DFT results

- RbC8 [P6/mmm], biaxially strained by -1.5% in the (0001) plane: CHGNet 0.3.0 (machine-learned potential) volume 15 Å³/atom
- MgSnSiO5 [Amm2], +0.8% uniaxial strain parallel to [001]: rigid-ion Morse (force field) volume 11 Å³/atom
- ScBN2 [P3m1]: GGA-PBEsol volume 10 Å³/atom
- anatase TiO2 [I41/amd]: GGA-PBE volume 12 Å³/atom; vs experimental value: volume 11.35 Å³/atom (298 K, diffraction)
- rhombohedral Sb [R-3m]: AM05 volume 30 Å³/atom; vs experimental value: volume 29.96 Å³/atom (4 K, diffraction)
- Hf3ZrN2 [Amm2]: GGA-PBEsol volume 15 Å³/atom
- InGaN2 [P4/mmm]: GGA-PBEsol volume 11 Å³/atom
- HfTiO4 [I-4m2], at 6 GPa: GGA-PBEsol volume 12 Å³/atom